Computed values

| Crystal | Symmetry | Case | experimental value | Functional | Remark | Result |
|---|---|---|---|---|---|---|
| ordered Cd0.5Hg0.5S | P-4m2, No. 115 | -2.25% biaxial strain in the (001) plane, other dimensions held | - | Stillinger-Weber (force field) | without LO-TO splitting | ω_max(Γ) 382 cm⁻¹ |
| BiNbSe4 | P-6m2, No. 187 | - | - | GGA-PBE | - | DOS within ~0.2 eV of EF 0.848 states/eV per atom |
| ScSbSe2Te | R3m | - | - | optB88-vdW | - | formation energy per atom -0.93 eV/atom |
| Ba2ZrPbO6 | Pmmm | on the lattice of Ba2ZrTiO6 | - | GGA-PBE | doubtful | hole eff. mass (directional harmonic avg.) 0.574 mₑ |
| MoGeSi | Cmcm, No. 63 | +1% biaxial strain in the (010) plane | - | GGA-PBE | - | a-axis length 4.686 Å; lattice parameter b 8.041 Å; cell length c 4.681 Å; density 7.405 g/cc; mean nearest-neighbour (NN) spacing 2.642 Å; minimum distance from Mo to its nearest neighbors 2.669 Å |
| AgCu3O8 | Amm2, No. 38 | - | - | PBE+D3(BJ) | - | a-axis length 8.978 Å; lattice parameter b 2.885 Å; cell length c 9.843 Å; density 5.555 g/cc; mean nearest-neighbour (NN) spacing 1.914 Å |
| CoGa3 | P4_2/mnm, No. 136 | -1.5% uniaxial strain along [001] | - | GGA-PBEsol | doubtful: the average over energy may be far from the value at the Fermi level itself, and can even change the other way | DOS within ~0.4 eV of EF 0.329 states/eV per atom |
| ilmenite-type CaSnO3 | - | +1% uniaxial strain along [0001] | unstrained CaSnO3 (R-3): band gap = 4.4 eV (powder, optical absorption) | GGA-PBEsol | - | theoretical band gap 3.05 eV |